Calculated properties

Compound, Space group, System, Functional, Remark, Result, measured
AgCuZnSnTe4, I-4, -, MACE-MPA-0 (machine-learned potential), -, volume 31.4 Å^3/atom, -
orthorhombic ScSn2TaO6, "Amm2, no. 38", -, HSE06+BSE, -, refractive index at 589 nm including excitonic effects 2.588, -
monoclinic Sn3O4, "P21/c, no. 14", -, DFT (LDA), without LO-TO splitting, highest optical phonon frequency at Γ 701 cm⁻¹, "Sn3O4 (monoclinic, P21/c): highest zone-centre phonon 700 cm⁻¹ (film, 295 K, Raman)"
rhombohedral YFeO3, "R-3c, no. 167", same cell size and shape as LaFeO3, PBEsol+DMFT, -, largest paramagnetic-state d-shell local moment at long times 4.686 μB; largest unscreened (instantaneous) d-shell local moment 4.715 μB, -
tetragonal Hf2ZrGeO8, "I-4, no. 82", -, DFT-r2SCAN, -, low-frequency dielectric constant 22.1, -
Ti2SO2, C2, -, DFT (LDA), doubtful: it includes the strain energy of another functional's geometry, E_form -2.55 eV atom⁻¹, -
orthorhombic W2Ti, "Cmcm, no. 63", -, DFT-PBEsol, -, lowest ω_opt(Γ) (< 0 if imaginary) 120.9 cm⁻¹, -
Li2BaTiO4, I-42m, -0.75% uniaxial strain along [001], PBEsol+DMFT, -, calculated bandgap 5.75 eV, -
monoclinic Na4AuIBrCl, "P2/m, no. 10", -, DFT-r2SCAN, -, volume 27.1 Å^3/atom, -
Rb2AuI, Fm-3m, -, DFT-r2SCAN, -, lowest ω_opt(Γ) (< 0 if imaginary) 42.38 cm⁻¹, -
L10 VPt, -, "biaxial ε∥ = +2%, (001) plane", DFT-PBEsol, -, lowest ω_opt(Γ) (< 0 if imaginary) 169.1 cm⁻¹, -
TiAl3-type VPt3, -, -, WC, -, density of states N(E) averaged over approximately EF ± 0.2 eV 0.935 states/eV per atom; average vF 3.081 10⁵ m/s; spin polarization around the Fermi energy 29.50 %; highest spin moment of any atom 0.607 μB, "VPt3 (phase not stated): ordered moment 1 μB (for V, 1.7 K, atomically ordered)"